In2BAs3 in P3m1 was studied in SCAN, where its density of states within about 0.2 eV of the Fermi level equals 0.058 states/eV per atom. sodium indium sulfide (NaInS2) in R-3m ((0001) biaxial strain, ε = +2%) was studied in DFT-LDA, where its energy relative to the unstrained cell equals 6.008 meV/atom and its mean in-plane stress, positive in tension equals 2.530 GPa. Within DFT (PBEsol), barium lanthanum copper oxide (Ba2LaCu3O6) in P4/mmm is found to have a volume of 15.1 Å³ per atom. Within DFT (PBEsol), TaNbCN in R3m ((10-10) biaxial strain, ε = -2%) is found to have a calculated band gap of 0.00 eV. Within DFT (PBEsol), rock-salt VC in Fm-3m (+2% (001) biaxial strain, out-of-plane dimension fixed) is found to have a density of states within about 0.2 eV of the Fermi level of 0.576 states/eV per atom, a mean Fermi velocity of 4.609 10⁵ m/s, an energy relative to the unstrained cell of 16.78 meV/atom and a mean in-plane stress, positive in tension of 14.91 GPa. Within DFT (PBEsol), B2 AlRu in Pm-3m is found to have a volume of 13.2 Å³ per atom. In experiments on AlRu (Pm-3m), the volume is 13.39 Å³/atom (diffraction). CaSO4 in F-43m was studied in RPBE (remark: doubtful), where its hole mass (harmonic mean over directions) equals 4.101 m_e. A sheet of MoSSe was studied in CHGNet 0.3.0 (machine-learned potential), where its mean in-plane Young's modulus of the sheet equals 72.20 N/m. Within PET-OMat-S (machine-learned potential), zinc-blende InAs is found to have a volume of 29.7 Å³ per atom. As measured, it has a volume of 27.79 Å³/atom (diffraction). Li6CS in P-6m2 ((0001) biaxial strain, ε = +3%) was studied in AM05, where its volume equals 12.9 Å³ per atom. Within r2SCAN meta-GGA, lead bismuth tin oxide (PbBi2SnO6) in R32 (under 6 GPa) is found to have a lattice constant a of 6.067 Å, a lattice constant c of 14.79 Å, a density of 8.877 g/cm³, a mean distance to the nearest neighbour of 2.120 Å and a mean distance from the Sn site to its 3 nearest neighbours of 1.927 Å. WN in P63/mmc was studied in optB88-vdW, where its density of states at the Fermi level equals 0.310 states/eV per atom. cubic PbTiO3 (Pmmm prior to relaxation) was studied in MACE-MPA-0+D3(BJ) (machine-learned potential), where its energy relative to the P4mm structure equals 17.70 meV/atom. Within DFT (PBE), scandium gallium nitride (ScGaN2) in R-3m (+1% (10-10) biaxial strain, out-of-plane dimension fixed) is found to have a static dielectric constant of 61.9. Within MACE-MPA-0 (machine-learned potential), the Cu-Zn compound CuZn4 in C2/m is found to have a lowest optical phonon at the zone centre (negative if imaginary) of 65.76 cm⁻¹. InGaBN3 in I4mm was studied in r2SCAN meta-GGA, where its density of states within about 0.2 eV of the Fermi level equals 0.114 states/eV per atom. Within AM05, TiCrCSi in R3m (fixed TiMoCSi cell) is found to have a density of states within about 0.2 eV of the Fermi level of 0.890 states/eV per atom and a mean Fermi velocity of 2.323 10⁵ m/s. lanthanum titanium oxide (La2Ti2O7) in Cmc21 (shear strain of +3.6% between the [010] and [100] directions) was studied in DFT-LDA, where its calculated smallest direct gap equals 2.895 eV. As measured, unstrained La2Ti2O7 (P21) has an optical gap of 4.0 eV. W2C in Pbcn (+0.8% uniaxial strain along [001]) was studied in DFT (PBEsol), where its longest distance from C to its first shell of neighbours equals 2.115 Å and its mean transverse strain equals -0.235 %. indium gallium phosphide (In5Ga3P8) in C2 was studied in DFT (PBE) (remark: doubtful: it includes the strain energy of another functional's geometry), where its formation energy equals -0.07 eV per atom. Within SCAN, zinc-blende AlSb ((001) biaxial strain, ε = +3%) is found to have a volume of 30.3 Å³ per atom. When unstrained AlSb (F-43m) is measured, the volume is 28.86 Å³/atom (diffraction). full-Heusler MnCo2Ga was studied in DFT (PBEsol), where its magnetic moment equals 1.02 μB per atom. In experiments on it, the saturation moment per atom is 1.01 μB (L21, spontaneous magnetisation at 4.2 or 5 K). ScInYGaN4 in P2/m (uniaxial [100] strain of -0.8%) was studied in DFT (PBEsol) (remark: doubtful: the gap is so narrow that the bands may be inverted), where its hole mass (harmonic mean over directions) equals 0.517 m_e. Within PBE+D3(BJ), HfGeTi2O8 in Pmm2 is found to have a volume of 11.3 Å³ per atom.